Simulation summary

| formula | space group | method | remark | result | lab value |
|---|---|---|---|---|---|
| CaAu4Al3 | P4/mmm | r²SCAN | - | permittivity at 633 nm (ε1) -18; permittivity at 633 nm (ε2) 16 | - |
| Sr2Mg3Ir2 | C2/m | r²SCAN | - | reflectance (450 nm) 49 %; reflectance (550 nm) 53 %; reflectance (633 nm) 56 %; reflectance (650 nm) 56 % | - |
| Na2ZrGeO5 | P21/c | r²SCAN | - | electron density of states mass 0.51 m_e; effective density of conduction states at 300 K 9.2e+18 per cm³; distance to the next conduction band 0.58 eV; hole mass 1.7 m_e; hole density of states mass 7.4 m_e; effective density of valence states at 300 K 5e+20 per cm³ | - |
| orthorhombic Ag2AlS3 | Imm2 | r²SCAN | - | mean Bader basin volume (Ag) 21.0 Å³; mean Bader basin volume (Al) 5.3 Å³; mean Bader basin volume (S) 27.7 Å³ | - |
| rhombohedral ordered Sn0.5Ge0.5Te | R3m | GW (G0W0@HSE06) | - | theoretical band gap 0.38 eV | - |
| triclinic AgNi2TeO6 | P1 | HSE | - | theoretical band gap 1.30 eV | - |
| tetragonal Pd9AgAl2 | P4/mmm | r²SCAN | - | permittivity at 633 nm (ε1) -11; permittivity at 633 nm (ε2) 22 | - |
| orthorhombic SrMnBr4 | Cccm | r2SCAN+U+rVV10 | - | electron density of states mass 3.3 m_e; effective density of conduction states at 300 K 1.5e+20 per cm³; distance to the next conduction band of its spin 0.13 eV; hole mass 1.6 m_e; hole density of states mass 5.4 m_e; effective density of valence states at 300 K 3.2e+20 per cm³ | - |
| rhombohedral SrSc(BO3)2 | R-3 | r²SCAN | - | formation energy -2.91 eV per atom | - |
| CrVO4-type FeVO4 | - | r2SCAN+U | - | field gradient Vzz (Fe) -3.04 ×10²¹ V/m²; field gradient's asymmetry (Fe) 0.98; field gradient Vzz (V) 1.11 ×10²¹ V/m²; field gradient's asymmetry (V) 0.41; quadrupole coupling size (V) 1.40 MHz; highest NQR line (V) 0.295 MHz | - |
| ZnCo2Cl6 | C2/c | r2SCAN+U+rVV10 | - | formation energy -1.09 eV per atom | - |
| orthorhombic Nb3Cu4Si4 | Immm | r²SCAN | - | states at the Fermi level per eV per atom of its element (Nb 4d) 0.88; states at the Fermi level per eV per atom of its element (Cu 3d) 0.081; states at the Fermi level per eV per atom of its element (Si 3p) 0.093 | - |
| tetragonal ScRu2Al2 | P4/mbm | r²SCAN | - | interband ε2 (0.5 eV) 37; interband ε2 (0.75 eV) 37; interband ε2 (1 eV) 43; interband ε2 (1.25 eV) 30; interband ε2 (1.5 eV) 28; interband ε2 (2 eV) 22 | - |
| triclinic C14H18N2O3S | P-1 | r2SCAN+rVV10 shifted to the HSE06 gap | - | refractive index at long wavelengths 1.75; electronic permittivity 3.06; refractive index at 589 nm 1.81; birefringence at long wavelengths 0.365; birefringence at 589 nm 0.439; Abbe number 16 | - |
| cubic ScZr3O | Pm-3m | r²SCAN | - | absorption of a small sphere in water (400 to 700 nm) 14 μm²/μm³; absorption of a small sphere in water (700 to 1350 nm) 5.2 μm²/μm³ | - |
| Al2Am6SiS14 | P3 | r²SCAN | - | net magnetic moment 1.57 μB per atom | - |
| rhombohedral CaCoIr2Ga4 | R-3m | r²SCAN | metallic, and in good metals electrons carry most of the heat | bulk over shear modulus 2.12; longitudinal sound speed 4.17 km/s; transverse sound speed 2.25 km/s; mean sound speed 2.51 km/s; Debye temperature 293 K; minimum lattice thermal conductivity 0.74 W/(m K) | - |
| rhombohedral Sc8GeAs3Te4 | R-3m | r²SCAN | - | electrons per atom (filled shells, Te 5p) 4.7; band centre from the Fermi level (filled shells, Te 5p) -3.99 eV | - |
| tetragonal PdPtCuIn | I-4m2 | r²SCAN | - | interband ε2 (3 eV) 9.0; interband ε2 (5 eV) 5.9 | - |
| tetragonal Pd4Cu3Ga | I4/mmm | r²SCAN | metallic, and in good metals electrons carry most of the heat | bulk over shear modulus 3.58; longitudinal sound speed 4.76 km/s; transverse sound speed 2.15 km/s; mean sound speed 2.42 km/s; Debye temperature 303 K; minimum lattice thermal conductivity 0.89 W/(m K) | - |
| Sr2ZnO2IBr | I4mm | r2SCAN with spin–orbit coupling | - | valence spin splitting 0.00 meV; conduction spin splitting 0.00 meV | - |
| triclinic C20H13Br2P | P-1 | r2SCAN+rVV10 shifted to the HSE06 gap | - | refractive index at 589 nm (nearly perpendicular to the ab plane) 1.84; refractive index at 589 nm (at 16° from a) 1.93; refractive index at 589 nm (at 7° from b) 2.12 | - |
| rhombohedral La7Mo7O30 | R-3 | r2SCAN+U | - | magnetisation 0.060 T | - |
| monoclinic Ba2Si3O8 | P21/c | r²SCAN | - | hole mass (along b) 38 m_e; hole mass (at 34° from the normal to the bc plane) 43 m_e | - |
| monoclinic C23H19N3S2 | C2 | r2SCAN+rVV10 | - | volume 9.8 Å³ per atom | volume = 10.17 Å³/atom (173 K, diffraction) |
| tetragonal ordered BaTe0.25Se0.75 | I4/mmm | r2SCAN+rVV10 | - | formation energy -2.30 eV per atom | - |
| monoclinic IrWO6 | P21/c | r²SCAN | - | density 7.66 g/cm³ | - |
| orthorhombic HfZr2Ni4Ge4 | Immm | r²SCAN | - | states at Fermi level with spin-orbit coupling 0.32 per eV per atom | - |
| monoclinic Cs6HI3Cl2 | C2/m | r2SCAN+rVV10 | - | energy above hull 53 meV/atom; cohesive energy 2.84 eV/atom; density 3.71 g/cm³; formation energy with spin-orbit coupling -1.672 eV/atom | - |
| cubic Li4MnBr6F | F-43m | HSE | - | sizes of the largest moments within atomic spheres (Mn) 4.17 μB | - |
| Sr2CaPd8Pt | R-3m | r²SCAN | - | reflectance (450 nm) 52 %; reflectance (550 nm) 57 %; reflectance (633 nm) 59 %; reflectance (650 nm) 60 % | - |
| Mn3B7O13Br | F-43c | r2SCAN+U | - | electrons per atom (filled shells, Br 4p) 5.7; band centre from the valence band top (filled shells, Br 4p) -2.32 eV | - |